Simulation summary

We ran r2SCAN on ReCrO6 (space group #1) and found that its V/N is 13.2 Å³/atom.

When PtRb2 (space group #194) is calculated with r2SCAN, the V/N is 33.7 Å³/atom.

When AlNiKF6 (space group #149) is calculated with r2SCAN+rVV10, the V/N is 14.0 Å³/atom.

We ran r2SCAN on RbNbAs2O8 (space group #12) and found that its V/N is 16.8 Å³/atom.

We ran r2SCAN on RuMoB4 (space group #59) and found that its V/N is 9.1 Å³/atom.

When ferric titanate (space group #15) is calculated with PBE+U, the V/N is 10.8 Å³/atom. Measurements on it find a volume of 10.43 Å³/atom (diffraction).

When K2PtSb2 (space group Cmmm) is calculated with r2SCAN, the V/N is 32.1 Å³/atom.

When lutetium oxychloride (space group #166) is calculated with HSE06, the V/N is 20.1 Å³/atom.